Simulation summary

At the PBEsol level, the (110) surface of beta-LiPb in Pm-3m (7.4 Å film) shows a near-Fermi-level density of states (DOS, window half-width ≈ 0.2 eV) of 0.343 states/eV per atom.
According to SevenNet-0 (machine-learned potential), NNb in #109 has a cell volume per atom of 11 A^3/atom. As measured, NNb (Fm-3m) has a volume of 10.52 Å³/atom (diffraction).
According to LDA, a sheet of 3R-MoS2 (2-layer-thick film) (remark: doubtful) has an E_vac − E_CBM of 4.4 eV. Experiment gives MoS2 (P63/mmc) an electron affinity of 4 eV.
According to PBE, the (0 0 1) surface of Si2Ta in #139 (t_film = 12.3 Å) has a density of states at the Fermi level of 0.333 states/eV per atom.
At the PET-OMat-S (machine-learned potential) level, ordered Ga0.8Al0.2P in #160 (remark: without LO-TO splitting) shows a highest phonon wavenumber at q = 0 (without LO–TO splitting) of 442 1/cm.
According to PBEsol, a B-for-Si substitution (site 4 of 11) in Ge3Si11 in #44 (4.55% B-doped) has an a-axis lattice constant of 3.832 Å, a b-axis lattice constant of 3.836 Å, a c-axis length of 37.90 Å, a doped-site bond distance d_avg, averaged over the 4 nearest neighbours of 2.071 Å and an atomic volume change ΔΩ/Ω0 of -3.224 %.
According to PBEsol, C8Cs in #191 has a ΔEf of -0.1 eV/atom. Experiment gives C8Cs (phase not stated) a formation enthalpy of -84.5 kJ/mol, or -0.0973 eV/atom (from graphite and excess metal).
According to PBEsol, the (110) surface of chalcopyrite ZnSnP2 in I-42d (6.0 Å film) has a surface energy σ of 0.8 J m⁻².